Compound	Space group	System	Theory	Result	measured
CuAuO2	P63/mmc	N substituting for O, 1 in 16	DFT-r2SCAN	lattice parameter a 2.983 angstrom; c 12.13 angstrom; mean dopant–neighbour distance over the 4 closest atoms 1.967 angstrom; volumetric strain based on volume per atom -0.269 %	-
(100) SrScHfPt2 surface	#119	film 4.5 angstroms in thickness	DFT-r2SCAN	mean nearest-neighbour distance 2.656 angstrom; vertical distance between the film's topmost and bottommost nuclei 2.815 angstrom; smallest interatomic separation 2.491 angstrom	-
Sc3CoIn2	#123	-	r²SCAN+rVV10	average volume per atom 19.9 Å³ per atom	-
SbTaO4	#52	-	SOGGA11-X	calculated maximum gap around the Fermi energy 6.009 eV; calculated energy gap between occupied and unoccupied states 6.009 eV	SbTaO4 (Pna21): band gap 3.7 eV (powder, diffuse reflectance)